{"formula": "Ti2MoNi", "sg": "Fm-3m", "xc": "SCAN", "theoretical energy gap [eV]": 0.00}
{"formula": "cubic Cr₆PdPtN₂", "sg": "Fm3̄m", "case": "+2.25% shear strain between [001] and [110]", "xc": "HSE12s", "theoretical energy gap [eV]": 0.00}
{"formula": "trigonal Ba₃OSe₂", "sg": "P3̄m1", "case": "on the lattice of Ba3OS2", "xc": "DD-RSH-CAM", "theoretical energy gap [eV]": 3.09}
{"formula": "orthorhombic MgGe₂S₂Se", "sg": "Immm", "xc": "r2SCAN0", "theoretical energy gap [eV]": 1.79}
{"formula": "tetragonal MgYAg₂", "sg": "P4/mmm", "xc": "HSEsol", "theoretical energy gap [eV]": 0.00}
{"formula": "cubic BaGa₂O₄", "sg": "Fd3̄m", "xc": "HISS", "theoretical energy gap [eV]": 3.96}
{"formula": "ZnAlPS", "sg": "R3m", "case": "-1% biaxial strain in the (10-10) plane", "xc": "HSE06", "theoretical energy gap [eV]": 2.93}
{"formula": "rhombohedral Ca₂CuZn₃", "sg": "R3̄m", "xc": "HSE06", "theoretical energy gap [eV]": 0.00}
{"formula": "monoclinic Ag₂HgGeS₃Te", "sg": "Cm", "xc": "evGW0@r2SCAN", "remark": "doubtful", "theoretical energy gap [eV]": 0.71}
{"formula": "Tl2SnCd2Te4", "sg": "C2/m", "xc": "HSE06", "theoretical energy gap [eV]": 0.96}
{"formula": "hexagonal Ni₂Ge", "sg": "P6₃/mmc", "case": "+0.5% biaxial strain in the (11-20) plane", "xc": "HISS", "theoretical energy gap [eV]": 0.00}
{"formula": "orthorhombic MgZrTiO₅", "sg": "Cmc2₁", "xc": "PBEsol", "theoretical energy gap [eV]": 3.31}
{"formula": "trigonal Hf₂ZrSe₄Te₂", "sg": "P3m1", "xc": "PBEsol", "theoretical energy gap [eV]": 0.00}
{"formula": "α-SnS", "sg": "Pnma", "case": "-0.75% biaxial strain in the (001) plane", "xc": "LDA", "theoretical energy gap [eV]": 0.86, "expt.": "unstrained SnS (orthorhombic, Pnma): band gap 1.08 eV (single crystal, 300 K, indirect, optical absorption)"}
{"formula": "orthorhombic GeSiO₄", "sg": "P222₁", "case": "on the lattice of SnSiO4", "xc": "AM05", "theoretical energy gap [eV]": 3.73}
{"formula": "tetragonal MgS", "sg": "P4₂/mnm", "case": "on the lattice of MgSe", "xc": "SCAN", "theoretical energy gap [eV]": 3.41}
{"formula": "CdZnSeTe", "sg": "R3m", "xc": "HSE06", "theoretical energy gap [eV]": 0.84}
{"formula": "orthorhombic GaAlNSb", "sg": "Pmc2₁", "xc": "LDA", "theoretical energy gap [eV]": 0.00}
{"formula": "Rb2TeI6", "sg": "Fm-3m", "case": "on the lattice of Cs2TeI6", "xc": "r2SCAN50", "theoretical energy gap [eV]": 3.77, "expt.": "unstrained Rb2TeI6 (P4/mnc): optical gap 1.43 eV (optical)"}
{"formula": "A15 V₃Ge", "sg": "Pm3̄n", "xc": "rSCAN", "theoretical energy gap [eV]": 0.00, "expt.": "band gap 0 eV (A15, a metal, no gap)"}
{"formula": "tetragonal Tl₂CdZnF₆", "sg": "P4/mmm", "case": "+1.2% biaxial strain in the (001) plane", "xc": "HSE06", "theoretical energy gap [eV]": 5.08}
{"formula": "Pb3O4", "sg": "P21/c", "xc": "RS-DDH", "theoretical energy gap [eV]": 3.28, "expt.": "Pb3O4 (P42/mbc): band gap 2.1 eV (diffuse reflectance spectroscopy)"}
{"formula": "hexagonal ZrC", "sg": "P6/mmm", "xc": "PBEsol", "theoretical energy gap [eV]": 0.00}
{"formula": "monoclinic CsPdCl₃", "sg": "C2/m", "case": "on the lattice of CsPdBr3", "xc": "PBEsol", "theoretical energy gap [eV]": 1.56}